Calculated properties

When tetragonal Ag1 K1 Se1 in P4/nmm is calculated with HSE06 hybrid DFT, the atomic volume is 26 Å³/atom. As measured, Ag1 K1 Se1 (P4/nmm) has a volume of 25.84 Å³/atom (diffraction).
We ran r2SCANh on SrY2S4 in Pnma and found that its net spin moment is 0.0 μ_B/atom.
We ran DFT-LDA on trigonal As1 Ni1 O6 Sc1 in P312 (compare: mixture) and found that its LDA equilibrium volume is 9.70 Å³/atom and its E_f (LDA) is -2.061 eV atom⁻¹.
We ran r2SCAN meta-GGA on Hf9Re4Si in P63/mmc and found that its enthalpy of formation is -0.4 eV atom⁻¹.
When CoTiO3 in R3c is calculated with r2SCAN meta-GGA, the net spin moment is 0.0 μ_B/atom.
We ran DFT (PBEsol) on monoclinic B4 Ge2 Mo5 Ti5 in Cm and found that its PBEsol temperature derivative of pressure at constant volume and 300 K is 3.81 MPa/K.
When tetragonal Cu3 Na1 S2 in P-42m is calculated with HSE06 hybrid DFT, the atomic volume is 22 Å³/atom.
When cubic Pb1 Th1 in Fm-3m is calculated with anisotropic Eliashberg theory in PBEsol, the superconducting transition temperature from anisotropic Eliashberg theory is 0.0 K.